Calculated properties

compound; space group; case; theory; remark; result; observed
(001)-oriented tetragonal SnGeO4 surface; P-421m; 6.1 Å thick film; PBE0@PBE; -; electron affinity 5.91 eV; -
trigonal Zn6Se2STe3; P31m; -; DFT (LDA); -; formation energy per atom -0.52 eV atom⁻¹; -
orthorhombic ZnIn2Se4 (zinc indium selenide); Aem2; -; PW91; -; atomic volume 28.0 Å3/atom; ZnIn2Se4 (I-4): volume 26.60 Å³/atom (diffraction)
monoclinic GeSi5N8; Pm; neutral nitrogen monovacancy (V(N)) (site 5 of 8), 28-atom supercell, elemental reference states; PET-OMat-S+D3(BJ) (machine-learned potential); -; defect formation enthalpy ΔH_f 4.18 eV; -
trigonal HfO2 (hafnium oxide); P-3m1; 2D sheet, 3 layers thick; HSE06@PBE; -; calculated band gap 6.44 eV; HfO2 (phase not stated): band gap 5.6 eV (approximate, gate dielectric)
SnSb2Te4; R-3m; sheet, 1 layer; rVV10; -; electron affinity 4.48 eV; -
tetragonal AlInN2 (aluminum indium nitride); P-4m2; -; DFT-r2SCAN; doubtful: it includes the strain energy of another functional's geometry; alloy formation enthalpy from the F-43m parent compounds InN and AlN 59.82 meV atom⁻¹; -
GaTe (gallium telluride); -; silicon-for-gallium substitution (Si(Ga)) (site 2 of 3) in a sheet, 5.56% Si-doped; DFT-PBEsol; -; "thickness between the outermost atoms 5.553 Å; average distance from the dopant site to its 4 nearest neighbors 2.571 Å; relative variation of the area per atom 0.659 %"; -
rhombohedral BiSbSe3; R3m; 2D sheet, layer number N = 1; PBE+D3(BJ); doubtful; electron affinity 4.94 eV; -
SiO2; -; (100) film, about 8 Å thick, with S for the outermost O; PBE+D3(BJ); -; calculated band gap 0.72 eV; -
trigonal PdNiAl3 intermetallic; P3m1; neutral aluminum monovacancy (V(Al)) (next to 6 Al, 3 Ni and 3 Pd), simulation box of 30 atoms; DFT (LDA); -; "avg. 1NN radial relaxation around the defect (+ outward, − inward) -0.032 Å; maximum host-atom displacement 0.131 Å"; -
MgCd4ZnO6; Cm; -; DFT-PBE; -; "average bond length from Mg to its 6 closest atoms 2.204 Å; average bond length from Cd to its 6 closest atoms 2.363 Å"; -
tetragonal CuSnO2 (copper tin oxide); P4mm; -; DFT (LDA); doubtful: it relaxed to a cell whose proportions differ from the given one's by over 8%; atomic volume 13.5 Å3/atom; -
(10-10)-oriented wurtzite cadmium selenide surface; -; 18.6 Å thick film; PBE+D3(BJ); doubtful: it includes the strain energy of another functional's geometry; specific surface energy 0.46 J/m^2; -
monoclinic Sc2Nb2BC; Cm; hafnium-for-scandium substitution (Hf(Sc)) (site 3 of 3), 12.5% Hf-doped; DFT-PBE; -; near-Fermi-level density of states (DOS, window half-width ≈ 0.4 eV) 0.594 states/eV per atom; -
cubic InGa intermetallic; Pm-3m; neutral indium antisite on the gallium site (In(Ga)), simulation box of 32 atoms; DFT-PBEsol; doubtful; near-Fermi-level density of states (DOS, window half-width ≈ 0.4 eV) 0.480 states/eV per atom; -